Calculated properties

Q: What does WC give for Ti3Pd2PtGe2Si (Amm2)?
A: The density of states within about 0.2 eV of the Fermi level is 0.545 states/eV per atom.

Q: What does r²SCAN give for RuZrNbN₂ (R3m, #160) (uniaxial [0001] strain of -3%)?
A: The density of states within about 0.2 eV of the Fermi level is 0.611 states/eV per atom, the energy relative to the unstrained cell is 12.79 meV/atom and the uniaxial stress, positive in tension is -10.53 GPa.

Q: What does PET-OMat-S (machine-learned potential) give for Ti₂CoAl₅ (P4/mmm, #123) (remark: without LO-TO splitting)?
A: The highest zone-center phonon is 385 cm-1.

Q: What does LDA give for rhombohedral graphite (C) (R-3m) (-0.5% uniaxial strain along [11-20])?
A: The calculated band gap is 0.00 eV.
Experiment gives unstrained C (diamond, Fd-3m) a band gap of 5.45 eV (298 K).

Q: What does r²SCAN give for Sr2ZrPbO6 (Pmma)?
A: The volume is 14.3 Å³/atom.

Task: estimate the r²SCAN result for AgSn₂Se₃ (C2/c, #15).
Answer: density 6.586 g/cm³, mean distance to the nearest neighbour 2.873 Å, lattice constant a 7.078 Å, lattice constant b 12.33 Å, lattice constant c 7.136 Å and β of the conventional cell 109.5 °

Q: What does r²SCAN give for ZrAlNi₆ (P4/mmm, #123) (lattice parameters set to ZrCoNi₆ values)?
A: The bulk modulus is 201 GPa.

Q: What does HSE give for LiSc4Ir2 (R-3m)?
A: The formation energy is -0.78 eV/atom.

Q: What does r²SCAN give for SrMgPd₄Sn₂ (R3̄m, #166)?
A: The lattice constant a is 4.541 Å, the lattice constant c is 27.05 Å, the density is 7.990 g/cm³ and the mean distance to the nearest neighbour is 2.725 Å.

Task: estimate the PBEsol+DMFT result for Fe4Ni2InGa (P-4m2).
Answer: largest lasting moment of a d shell in the paramagnet 2.519 μB and largest instantaneous moment of a d shell 2.735 μB

Task: estimate the SevenNet-0 (machine-learned potential) result for Ba₃Sc₂HfO₉ (P3̄m1, #164) (+0.5% (0001) biaxial strain).
Answer: energy relative to the unstrained cell 0.471 meV/atom and mean in-plane stress, positive in tension 1.008 GPa

Q: What does LDA give for MnRhCoGe (F4̄3m, #216) (uniaxial [111] strain of -2%)?
A: The magnetic moment is 1.24 μB/atom.
In experiments on MnRhCoGe (LiMgPdSn-type (Y-type) cubic Heusler, F-43m), the saturation moment per atom is 1.225 μB (5 K, vibrating sample magnetometry up to 50 kOe).